monoclinic PbRb<sub>2</sub>GeBr<sub>6</sub> (space group P2<sub>1</sub>) was studied in r2SCAN meta-GGA, where its volume equals 35.2 Å³ per atom.

rhombohedral CsTaB<sub>2</sub>O<sub>6</sub> (space group R-3m) was studied in HSE06 hybrid DFT, where its volume equals 14.6 Å³ per atom. Measurements on CsTaB2O6 (Pmn21) find a volume of 14.41 Å³/atom (diffraction).

tetragonal NbCu<sub>2</sub>NaS<sub>4</sub> (space group P-42m) was studied in r2SCAN meta-GGA, where its volume equals 26.0 Å³ per atom. Measurements on NbCu2NaS4 (Ama2) find a volume of 23.40 Å³/atom (150 K, diffraction).

orthorhombic HfCuCsSe<sub>3</sub> (space group Cmcm) was studied in r²SCAN+rVV10, where its volume equals 26.0 Å³ per atom.

Within r²SCAN+rVV10, orthorhombic BNH<sub>2</sub> (space group Pmn2<sub>1</sub>) is found to have a volume of 6.2 Å³ per atom. Experiment gives BNH2 (P43212) a volume of 10.14 Å³/atom (diffraction).

monoclinic chlorine nitrate (NO<sub>3</sub>Cl) (space group P2<sub>1</sub>) was studied in vdW-DF3-opt2, where its volume equals 16.0 Å³ per atom.

Within HSE06 hybrid DFT, PbSb2O6 (space group P-31m) is found to have a volume of 14.8 Å³ per atom. In experiments on it, the volume is 14.49 Å³/atom (diffraction).

Within r2SCAN meta-GGA, Ce2BiON (space group I-4m2, no. 119) is found to have a volume of 21.3 Å³ per atom.

Within r²SCAN+D4, defect chalcopyrite cadmium aluminum sulfide (space group I-4) is found to have a volume of 22.4 Å³ per atom. In the lab, it shows a volume of 22.82 Å³/atom (diffraction).

tetragonal PtNb<sub>6</sub>Hf (space group P4mm) was studied in r2SCAN meta-GGA, where its volume equals 18.1 Å³ per atom.

trigonal SnK<sub>2</sub>As<sub>2</sub>S<sub>6</sub> (space group P-3) was studied in r2SCAN meta-GGA, where its volume equals 25.9 Å³ per atom. In experiments on SnK2As2S6 (P-3), the volume is 25.59 Å³/atom (293 K, diffraction).

LuThP2 (space group P4/mmm) was studied in r2SCAN meta-GGA, where its volume equals 23.5 Å³ per atom.